First-principles data

## Ba6Ca6Mg(CO3)13 (R3)
r2SCAN results
r2SCAN Eg w/o SOC: 5.36 eV

## cubic KSbO3
r2SCAN results
r2SCAN Eg w/o SOC: 2.81 eV

## KNaGa2H8 (R-3m)
r2SCAN results
r2SCAN Eg w/o SOC: 4.94 eV

## CuScS2 (C2/m)
r2SCAN results
r2SCAN Eg w/o SOC: 0.95 eV
experiment: CuScS2 (P3m1): band gap 1.8 eV (optical absorption)

## CsBaNbSe4 (P21/m)
r2SCAN results
r2SCAN Eg w/o SOC: 2.04 eV

## BaYAgSe2S (Cmcm)
r2SCAN results
r2SCAN Eg w/o SOC: 1.69 eV

## InAl2As3 (Cc)
r2SCAN results
r2SCAN Eg w/o SOC: 1.76 eV

## K2CuTaSe4 (Fddd)
r2SCAN results
r2SCAN Eg w/o SOC: 2.23 eV

## C13H14ClNO2S2 (P21)
r2SCAN results
r2SCAN Eg w/o SOC: 2.70 eV

## K2Y4Cu4Se9 (C2/m)
r2SCAN results
r2SCAN Eg w/o SOC: 0.95 eV

## NaBrO3 (P213)
r2SCAN results
r2SCAN Eg w/o SOC: 5.19 eV
experiment: optical gap 4.85 eV (single crystal, fundamental absorption, indirect transitions, optical absorption)

## CdSO4 (Cmcm)
r2SCAN results
r2SCAN Eg w/o SOC: 3.80 eV